First-principles data

| Crystal | Space group | System | Theory | Volume per atom [A^3/atom] | measured |
|---|---|---|---|---|---|
| Ba2HfTe4 | I4/mmm | (001) in-plane biaxial strain of +0.8% | PBEsol | 38 | - |
| W3Ni | Pm-3m | - | PET-OMat-S (machine-learned potential) | 15 | - |
| Ta3NbRu4 | I4/mmm | +3.6% uniaxial strain along [001] | PBE | 16 | - |
| KLiSe | P4/nmm | ε_[100] = +0.8%, uniaxial | PBE | 25 | unstrained KLiSe (P4/nmm): volume 24.62 Å³/atom (diffraction) |